First-principles data

Compound	Symmetry	System	expt.	Method	Result
Pt1 Sc3 Si2 Y3	P-62m	-	-	PET-MAD-S 1.6 (machine-learned potential)	volume per atom 22.7 A^3/atom
K1 S1 Tl1	P3m1	-	-	r2SCAN meta-GGA	hole effective mass (harmonic mean over directions) 1.141 m_e
mercuric telluride	P4_2/mnm	+0.5% (001) biaxial strain	unstrained HgTe (F-43m): volume = 34.01 Å³/atom (diffraction)	r2SCAN meta-GGA	volume per atom 37.8 A^3/atom
Ca1 Ga4 Ti2	I4/mmm	-	-	PBEsol+DMFT	largest lasting magnetic moment of any d shell in the paramagnetic regime 0.345 μ_B; largest instantaneous d-shell magnetic moment 1.677 μ_B; quasiparticle mass enhancement 1.220